Calculated properties

Task: estimate the r2SCAN result for MnCu$_4$S$_5$ (space group I-4, #82).
Answer: density of electronic states g(E) within roughly 0.2 eV on either side of the Fermi level 0.784 states/eV per atom, spin polarization P close to the Fermi level 10.91 % and maximum local spin moment 3.703 Bohr magnetons

Task: estimate the r2SCAN result for wurtzite LiBr.
Answer: average volume per atom 25.3 Å³/atom
As measured, LiBr (Fm-3m) has a volume of 20.81 Å³/atom (diffraction).

Q: What does PBEsol give for V$_2$IrCo (space group R-3m, #166) (remark: not the ground state)?
A: The density of electronic states g(E) within roughly 0.4 eV on either side of the Fermi level is 1.734 states/eV per atom, the highest Γ-point phonon frequency of the simulation cell is 233.8 1/cm and the maximum local spin moment is 1.353 Bohr magnetons.

Task: estimate the r2SCAN result for AgCS$_3$ (space group R-3c, #167).
Answer: calculated electronic band gap 0.00 eV

Q: What does r2SCAN give for SrFeSn$_3$ (space group I4mm, #107)?
A: The density of electronic states g(E) within roughly 0.2 eV on either side of the Fermi level is 0.587 states/eV per atom, the spin polarization P close to the Fermi level is -41.75 % and the maximum local spin moment is 2.379 Bohr magnetons.

Task: estimate the PBEsol result for La$_4$Pd$_3$Rh (space group P-1, #2) (P1 chemical order, 50% hetero-pairs).
Answer: average volume per atom 24.0 Å³/atom

Task: estimate the BLYP result for BaSrZr$_2$O$_6$ (space group R3m, #160) (at a pressure of 15 GPa) (remark: doubtful: the cell's symmetry or starting geometry may have kept it from a lower structure).
Answer: calculated E$_g$^dir 3.573 eV

Task: estimate the optB86b-vdW result for UTcC$_2$ (space group Pnma, #62) (applied [001]–[100] shear of +1.5%).
Answer: density of electronic states g(E) within roughly 0.4 eV on either side of the Fermi level 1.253 states/eV per atom

Task: estimate the LDA result for GaAlPAs (space group Pmm2) (at 3 GPa).
Answer: average volume per atom 20.6 Å³/atom

Task: estimate the HSE06 result for Ag2CdGeSe3Te (space group Cm) (+0.5% uniaxial strain along [100]).
Answer: distance from silver to the furthest atom in its first coordination sphere 2.777 Å and strain averaged over the two transverse directions -0.163 %

Q: What does vdW-DF give for NiCu3O6 (space group Cmmm)?
A: The net magnetic moment μ is 0.22 μ_B/atom.

Q: What does SOGGA give for CuGa$_3$ (space group P4$_2$/mnm, #136)?
A: The density of electronic states g(E) within roughly 0.4 eV on either side of the Fermi level is 0.369 states/eV per atom.

Task: estimate the PBEsol result for PbCdS$_2$ (space group P3m1, #156).
Answer: average volume per atom 28.9 Å³/atom

Q: What does PBEsol give for La$_2$Zn$_5$Sn$_3$ (space group P-4m2, #115)?
A: The lowest optical-branch frequency at the BZ center (negative for an imaginary mode) is -34.24 1/cm.

Task: estimate the SCAN result for γ-MoC (space group P-6m2) (+0.75% biaxial strain in the (0001) plane).
Answer: density of electronic states g(E) within roughly 0.2 eV on either side of the Fermi level 0.199 states/eV per atom, average Fermi velocity 5.806 10⁵ m/s, E$_{strain}$ 2.039 meV per atom and ⟨σ$_∥$⟩ (tension positive) 5.814 GPa

Task: estimate the rMS-RPBEl result for La$_3$SO$_3$ (space group R-3, #148) (remark: doubtful: it includes the strain energy of another functional's geometry).
Answer: enthalpy of formation -3.00 eV/atom

Q: What does GW (G0W0 from HSE06) give for SrTi3O7 (space group P21/m) (+2% uniaxial strain along [100])?
A: The calculated electronic band gap is 4.71 eV.

Task: estimate the r2SCAN result for PtZn (space group Pmmn, #59).
Answer: speed of sound (shear waves, polycrystal) 1.815 km s⁻¹ and Debye temperature Θ$_D$ from the average sound velocity 249.7 K

Task: estimate the PET-OMAD-S (machine-learned potential) result for Sb$_2$Te$_3$ (space group R-3c, #167) (remark: without LO-TO splitting).
Answer: highest Γ-point phonon frequency 150 1/cm
Experiment gives Sb2Te3 (rhombohedral) a highest zone-centre phonon of 165 cm⁻¹ (A1g mode).

Q: What does BEEF-vdW give for Cu$_5$PO$_4$Te (space group P4/nmm, #129) (remark: without LO-TO splitting)?
A: The highest Γ-point phonon frequency is 955 1/cm.

Q: What does r²SCAN+SOC give for NaZnAsO$_4$ (space group I-4, #82)?
A: The calculated electronic band gap is 3.49 eV.

Task: estimate the HSE06 result for Hf$_3$Ru$_4$Al (space group R-3m, #166).
Answer: average volume per atom 15.9 Å³/atom

Task: estimate the TM result for Sr$_2$IrGe (space group R3m, #160).
Answer: density of electronic states g(E) within roughly 0.2 eV on either side of the Fermi level 0.908 states/eV per atom

Task: estimate the PBEsol result for BaAuBiSe$_3$ (space group P2$_1$/m, #11).
Answer: average volume per atom 28.0 Å³/atom

Task: estimate the r²SCAN+rVV10 result for Y$_2$Pt$_5$P$_2$ (space group P4/mmm, #123) (remark: doubtful).
Answer: density of electronic states g(E) within roughly 0.2 eV on either side of the Fermi level 0.290 states/eV per atom

Q: What does MACE-MPA-0 (machine-learned potential) give for Na4SrCO (space group P-6m2)?
A: The enthalpy of formation is 0.10 eV/atom.

Q: What does HSE06 give for a free-standing 2D crystal of CeNI?
A: The ionization potential (IP) is 6.58 eV.

Task: estimate the HSE06 result for Pb$_3$In$_2$O$_6$ (space group I4/mmm, #139).
Answer: calculated E$_g$^dir 2.235 eV and median optical excitation energy 6.432 eV

Q: What does PBEsol give for IrNiCu$_2$ (space group C2/m, #12) ((100) plane strained biaxially by +2%)?
A: The density of electronic states g(E) within roughly 0.2 eV on either side of the Fermi level is 1.092 states/eV per atom, the average Fermi velocity is 2.615 10⁵ m/s, the E$_{strain}$ is 13.51 meV per atom and the ⟨σ$_∥$⟩ (tension positive) is 8.484 GPa.

Task: estimate the PBEsol result for Fe$_8$GaGe$_2$ (space group Immm, #71) (remark: doubtful: it relaxed to a cell whose proportions differ from the given one's by over 8%).
Answer: longitudinal sound speed in the polycrystalline material 5.641 km s⁻¹, speed of sound (shear waves, polycrystal) 2.771 km s⁻¹ and Debye temperature Θ$_D$ from the average sound velocity 403.7 K

Task: estimate the PBEsol result for Cd$_6$TiO$_8$ (space group Fm-3m, #225) (at a pressure of 2 GPa).
Answer: calculated E$_g$^dir 0.223 eV

Q: What does MACE-MPA-0+D3(BJ) (machine-learned potential) give for NbSeBr$_2$ (space group C2, #5) (remark: doubtful: it relaxed to a cell whose proportions differ from the given one's by over 8%; without LO-TO splitting)?
A: The highest Γ-point phonon frequency is 249 1/cm.